DFT results

formula & symmetry & case & method & remark & result & lab value \\
\hline
NaLiS & P6$_3$/mmc & - & PBE & - & mean electron mass 0.30 m_e & - \\
ordered HgSe$_{0.5}$Te$_{0.5}$ & R3m & - & PBEsol & without LO-TO splitting & top optical phonon 160 cm-1 & - \\
CrPS$_4$ & - & nanosheet & PBEsol & - & lattice constant a 7.168 Å; lattice constant b 10.79 Å; mean distance to the nearest neighbour 2.107 Å; height between the outermost atoms 3.627 Å & - \\
PtGe2 & Pnnm & - & PBEsol & without LO-TO splitting & top optical phonon 249 cm-1 & - \\
Pb4Sn3S5Se2 & R3m & -1% biaxial strain in the (0001) plane & PET-MAD-S 1.6 (machine-learned potential) & - & energy relative to the unstrained cell 1.149 meV/atom; mean in-plane stress, positive in tension -0.687 GPa & - \\
AlB$_7$N$_8$ & Fmm2 & - & r²SCAN+D3(BJ) & doubtful & mean electron mass 0.96 m_e & - \\
Al$_3$As$_2$Sb & Cm & - & PBE & - & hole mass (harmonic mean over directions) 0.210 m_e & - \\
ZrP$_2$ & Pnma & - & MACE-MPA-0 (machine-learned potential) & - & volume 16.2 Å³/atom & volume = 16.69 Å³/atom (diffraction) \\
ordered Sn$_{0.1}$Ge$_{0.1}$Si$_{0.8}$ & R3m & - & rev-vdW-DF2 & - & volume 22.1 Å³/atom & - \\
TiO2 & P3221 & -1.5% biaxial strain in the (0001) plane & GFN1-xTB (tight binding) & - & hole mass (harmonic mean over directions) 2.675 m_e; energy relative to the unstrained cell 1.499 meV/atom; mean in-plane stress, positive in tension -0.815 GPa & unstrained TiO2 (anatase, I41/amd): hole mass = 0.8 m_e \\
wurtzite GaP & - & - & PBE & - & computed smallest direct gap 1.272 eV & GaP (P63mc): band gap = 2.19 eV (nanostructure, film, 10 K, photoluminescence excitation) \\
TiVSi$_2$ & Cmmm & - & PBEsol & - & density of states at the Fermi level 0.654 states/eV per atom & - \\
MgGeO3 & R32 & at 4 GPa & HSE06@PBE & - & computed smallest direct gap 4.698 eV & MgGeO3 (Pbca) at ambient pressure: optical gap = 5.68 eV (polycrystal, 295 K, diffuse reflectance) \\
Ba$_2$Bi & I4/mmm & - & PBE & - & density of states within about 0.2 eV of the Fermi level 0.612 states/eV per atom & - \\
LiCuO$_2$ & R$\bar{3}$m & - & PBE & not the ground state & net moment 0.50 μB/atom & - \\
zinc-blende BeO & - & - & Tersoff (force field) & - & volume 7.4 Å³/atom & BeO (P63mc): volume = 6.90 Å³/atom (diffraction) \\